Calculated properties

## kyawthuite (BiO4Sb)
r2SCANh results
cell length a: 12.029 Å
lattice parameter b: 4.897 Å
length of lattice vector c: 5.487 Å
β: 104.84 deg
lab value: b = 4.878 Å (single crystal, single-crystal XRD, on the paper's own axes)

## orthorhombic S2Si
vdW-DF3-opt2 results
cell length a: 5.480 Å
lattice parameter b: 9.361 Å
length of lattice vector c: 5.561 Å
lab value: a = 5.564 Å (structure determination, on the paper's own axes)

## trigonal EuP2Zn2 (space group P-3m1)
vdW-DF-cx results
Eu spin magnetic moment m_s: 6.69 Bohr magnetons

## orthorhombic CsLu7Se11 (space group Cmce), at the r2SCAN+rVV10 geometry
HSE06 with spin-orbit coupling results
computed band gap: 2.09 eV

## calcite-type GaBO3 (space group R-3c)
r2SCANh results
computed minimum direct energy gap: 6.14 eV

## marshite (CuI), at the r2SCAN+rVV10 geometry
PBE0 results
computed band gap: 3.38 eV
lab value: band gap = 2.95 eV

## Mg4Nb2O9 (space group P-3c1)
DFT-PBEsol results
remark: of the electrons alone, at long wavelengths
refr. index: 2.02
birefringence δ: 0.0204

## hexagonal B12Ga3IK3S12Sm (space group P6322)
B3LYP results
cell volume per atom: 22.0 Å³ per atom
lab value: volume = 21.05 Å³/atom (293 K, diffraction)